DFT results

1. Bi₂Mo₂O₉ (P2₁/c, No. 14): r2SCAN, corrected for spin-orbit coupling formation energy -1.8 eV atom⁻¹
2. Cu12Sb4S13 (I-43m): PBE+D3 volume per atom 18 A^3/atom; vs lab value: volume 19.00 Å³/atom (295 K, diffraction)
3. RbBO₂ (R3̄c, No. 167): r2SCAN0 a 13.118 Å, c-axis lattice parameter 7.707 Å; vs lab value: a = 13.157, c = 7.743 Å (293 K, diffraction)
4. chalcopyrite CdGeP2 (I-42d): BLYP a 5.911 Å, c-axis lattice parameter 11.226 Å; vs lab value: a = 5.741, c = 10.775 Å (chalcopyrite, 298 K)
5. cubic KTaO₃: r²SCAN a 3.991 Å; vs lab value: a = 3.989 Å (perovskite, cubic, 298 K)
6. hexagonal YAlO₃: LDA a 3.419 Å, c-axis lattice parameter 11.232 Å; vs lab value: a = 3.68, c = 10.52 Å ((1,0)-type)
7. cristobalite-like BPO₄: PBE+D3 a 4.357 Å, c-axis lattice parameter 6.691 Å; vs lab value: a = 4.345, c = 6.641 Å (powder, 295 K, X-ray diffraction)
8. barite-type BaCrO₄: BEEF-vdW formation energy -2.5 eV atom⁻¹; vs lab value: formation enthalpy -1428 kJ/mol (298 K)
9. magnetite (Fe3O4) (Fd-3m): r2SCAN+U (remark: without LO-TO splitting) highest-frequency Γ mode without LO–TO splitting 680 cm-1; vs lab value: highest zone-centre phonon 670 cm⁻¹ (cubic spinel (above Verwey transition), single crystal, 150 K, polarized Raman scattering)
10. Na2CdGe2Se6 (Cc), on the r2SCAN+rVV10 structure: r2SCANh calculated lowest direct bandgap 2.50 eV
11. V₂GeC (P6₃/mmc, No. 194): r²SCAN volume per atom 12 A^3/atom
12. PdPb₂ (I4/mcm, No. 140): LAK volume per atom 27 A^3/atom; vs lab value: volume 22.95 Å³/atom (diffraction)